According to MACE-MPA-0 (machine-learned potential), Cd2ZnS3 in P3m1 has a cell volume per atom of 24.2 Å³ per atom.
According to optB86b-vdW, ordered WS₀.₅SeTe₀.₅ in P3m1 has a cell volume per atom of 21.0 Å³ per atom.
At the DFT-r2SCAN level, TiSn3S8 in R-3m (+2% biaxial strain in the (11-20) plane) shows a cell volume per atom of 23.5 Å³ per atom.
At the SevenNet-0 (machine-learned potential) level, Co3Ag4Cu5 in P3m1 shows a cell volume per atom of 13.9 Å³ per atom.
At the rev-vdW-DF2 level, WPbS2Se2 in P3m1 shows a cell volume per atom of 22.5 Å³ per atom.
At the GFN1-xTB (tight binding) level, brookite TiO₂ (-0.75% [100] uniaxial strain) shows a cell volume per atom of 9.6 Å³ per atom. When unstrained TiO2 (Pbca) is measured, the volume is 10.72 Å³/atom (diffraction).
According to MACE-MPA-0 (machine-learned potential), Cr₈Ru intermetallic in I4/mmm has a cell volume per atom of 12.0 Å³ per atom.
At the r²SCAN+D3(BJ) level, C₉H₉NO₂ in P1̄ (under biaxial strain of +1.2% in the (001) plane) shows a cell volume per atom of 8.9 Å³ per atom. Experimentally, unstrained C9H9NO2 (P-1) has a volume of 9.22 Å³/atom (150 K, diffraction).
At the rev-vdW-DF2 level, Al₃AsSeS₂ in Cm shows a cell volume per atom of 20.8 Å³ per atom.
At the rev-vdW-DF2 level, HgCl in I4/mmm shows a cell volume per atom of 27.9 Å³ per atom. When it is measured, the volume is 27.35 Å³/atom (diffraction).
At the DFT-PBEsol level, ordered Mg₀.₂Cd₀.₄Zn₀.₄O in P1 (P1 ordered phase) shows a cell volume per atom of 13.4 Å³ per atom.
At the MACE-MPA-0 (machine-learned potential) level, the nickel cobalt hafnium oxide NiCo₂HfO₆ in R3 shows a cell volume per atom of 10.5 Å³ per atom.
According to MACE-MPA-0 (machine-learned potential), Co₃Al₂ intermetallic in R3̄m (+0.8% [0001] uniaxial strain) has a cell volume per atom of 12.8 Å³ per atom.
According to MACE-MPA-0 (machine-learned potential), alpha-SrSiO3 in C2/c (-1.5% biaxial strain in the (010) plane) has a cell volume per atom of 15.2 Å³ per atom. When unstrained SrSiO3 (C2/c) is measured, the volume is 14.87 Å³/atom (293 K, diffraction).
According to DFT-r2SCAN, ordered Sc₀.₂₅Al₀.₇₅N in Amm2 (Amm2 ordered phase) has a cell volume per atom of 11.4 Å³ per atom.
According to DFT-r2SCAN, the zirconium zinc cadmium nitride Zr₄ZnCdN in P1̄ has a cell volume per atom of 18.6 Å³ per atom.